We ran DFT-PBE on Si9Ge3N16 (P1) and found that its longest N bond length in the first coordination shell is 1.869 angstrom.
We ran PET-OMat-S (machine-learned potential) on Rb2Ge2Cl3I3 (Pmmm) and found that its VRH shear modulus G is 10.53 GPa, its modulus of elasticity (Hill average) is 27.12 GPa, its Poisson's ratio (Hill) is 0.288, its polycrystalline longitudinal sound velocity is 3.101 km s⁻¹, its shear sound speed (polycrystalline) is 1.693 km s⁻¹ and its elastic Debye temperature θD is 169.8 K.
We ran DFT-PBE on cubic potassium niobium oxide (#221) ([111] axis strained uniaxially by +1.2%) and found that its mean atomic volume is 13.1 Å^3/atom. In experiments on unstrained KNbO3 (P4mm), the volume is 12.98 Å³/atom (diffraction).
When Hf3Al3C5 (P63/mmc) is calculated with DFT-r2SCAN, the lattice parameter along the a axis is 3.319 angstrom, the c-axis length is 27.39 angstrom, the mass per unit volume is 8.600 g/cm^3 and the average nearest-neighbor distance ⟨dNN⟩ is 2.126 angstrom.
We ran BLYP on tetragonal V2NiGaN (#123) and found that its mean atomic volume is 12.3 Å^3/atom.
We ran DFT (LDA) on monoclinic TaSbSe5 (#6) (at 2 gigapascals) and found that its calculated E_gap is 0.00 eV.
We ran DFT-PBE on orthorhombic TaMoIrCo5 (#38) and found that its longest Ir bond length in the first coordination shell is 2.724 angstrom.
When Sr2ScTe3F (I4mm) (at 3 GPa) is calculated with DFT-PBE, the mean atomic volume is 31.3 Å^3/atom.
When GaAlSbBi (P3m1) is calculated with PW91, the lowest zone-center optical phonon frequency (negative if imaginary) is 34.80 cm^-1.
When trigonal W4S3Se5 (#156) is calculated with rev-vdW-DF2, the calculated direct band gap is 1.018 eV.
We ran r²SCAN0 on trigonal InGaN2 (#156) and found that its calculated E_gap is 2.17 eV. In the lab, In0.5Ga0.5N (alloy, wurtzite, P63mc) shows a band gap of 1.75 eV (film, 295 K, optical absorption).
When orthorhombic TaNbMo2 (#47) (+4.5% shear, axes [010] and [001]) is calculated with LAK, the DOS near EF (about ±0.2 eV) is 0.735 states/eV per atom, the mean Fermi velocity ⟨vF⟩ is 6.151 10⁵ m/s, the ΔE vs. the undeformed cell is 10.76 meV per atom and the shear stress is 4.228 GPa.
We ran PET-OMat-S (machine-learned potential) on WMoN2 (Pnnm) (+0.8% biaxial strain in the (001) plane) and found that its ΔE vs. the undeformed cell is 2.831 meV per atom and its average of the two in-plane principal stresses (tension taken as positive) is 5.572 GPa.
When ZrO2 (P42/nmc) is calculated with SevenNet-0+D3(BJ) (machine-learned potential), the mean atomic volume is 11.5 Å^3/atom. When it is measured, the volume is 11.13 Å³/atom (diffraction).
We ran PBEsol0 on high-temperature clinoenstatite (magnesium metasilicate) (#15) (+2% [001] uniaxial strain, lateral dimensions fixed) and found that its calculated E_gap is 6.80 eV. Experiment gives unstrained MgSiO3 (enstatite, Pbca) a band gap of 8.8 eV (300 K, normal-incidence specular reflectance).
When tetragonal lithium indium oxide (#129) (ε_biax = +1.5% in the (001) plane, all other strains zero) is calculated with PBE+D3(BJ), the ΔE vs. the undeformed cell is 2.887 meV per atom and the average of the two in-plane principal stresses (tension taken as positive) is 3.031 GPa.
We ran mBJ on rhombohedral ScYAl2O6 (#146) (remark: doubtful) and found that its average electron effective mass is 7.62 m_e.
We ran PET-OMat-S (machine-learned potential) on MnFePt4Al2 (R-3m) (remark: without LO-TO splitting) and found that its ω_max(Γ) is 265 cm^-1.
When Sn5Si3 (R3m) is calculated with GFN1-xTB (tight binding), the K0 is 62 GPa.
We ran DFT-PBE on rhombohedral TlGaPAs (#160) and found that its VRH shear modulus G is 30.26 GPa, its modulus of elasticity (Hill average) is 76.05 GPa, its elastic modulus C11 is 96.04 GPa, its elastic modulus C12 is 31.65 GPa, its elastic modulus C13 is 25.80 GPa and its elastic modulus C33 is 110.0 GPa.
When ScBi2AlO6 (P-6m2) is calculated with DFT-PBE, the elastic modulus C13 is 118.9 GPa, the elastic modulus C33 is 212.9 GPa, the elastic modulus C44 is 79.92 GPa, the Poisson's ratio (Hill) is 0.356, the polycrystalline longitudinal sound velocity is 5.444 km s⁻¹ and the shear sound speed (polycrystalline) is 2.572 km s⁻¹.
When trigonal GaAlN2 (#156) (ε_biax = +1% in the (0001) plane, all other strains zero) is calculated with DFT-PBEsol (remark: doubtful), the harmonic mean of the directional hole effective masses is 1.421 m_e.
We ran PBE+D3 on rhombohedral lanthanum gallate (#167) and found that its calculated E_gap is 3.34 eV. As measured, LaGaO3 (Pnma) has a band gap of 4.4 eV.
We ran PBE+D2 on YGa2N3 (P-3m1) and found that its calculated direct band gap is 1.390 eV.
We ran MS2 on tetragonal IrCoAl2 (#139) and found that its DOS near EF (about ±0.2 eV) is 0.333 states/eV per atom.
When tetragonal Sn5MgO6 (#99) is calculated with r²SCAN+D3(BJ), the harmonic mean of the directional hole effective masses is 1.348 m_e.
When tetragonal MgZnO2 (#115) ((001) plane strained biaxially by -1.5%) is calculated with DFT-PBE, the lattice parameter along the a axis is 3.235 angstrom, the c-axis length is 4.651 angstrom, the mass per unit volume is 4.152 g/cm^3, the average nearest-neighbor distance ⟨dNN⟩ is 1.985 angstrom, the distance from magnesium to the closest atom in its first coordination shell is 1.978 angstrom and the longest Mg bond length in the first coordination shell is 1.978 angstrom.
We ran DFT-PBE on tetragonal Cs2Ge2Cl3I3 (#115) (remark: without LO-TO splitting) and found that its ω_max(Γ) is 154 cm^-1.
When AgCd2AlTe4 (Amm2) is calculated with DFT-r2SCAN, the mean atomic volume is 33.0 Å^3/atom.
We ran RPBE on rhombohedral YSc2Ga2N5 (#160) (remark: doubtful: it includes the strain energy of another functional's geometry) and found that its formation energy from the elements is -0.86 eV/atom.
We ran DFT-PBE on tetragonal CrNbF6 (#139) ((001) plane strained biaxially by +4.5%) and found that its net spin moment is 0.40 μB/atom.
We ran DFT-PBEsol on TaNb5N6 (P-62m) (+0.8% biaxial strain in the (0001) plane) and found that its strain component in the direction normal to (0001) is -0.452 %.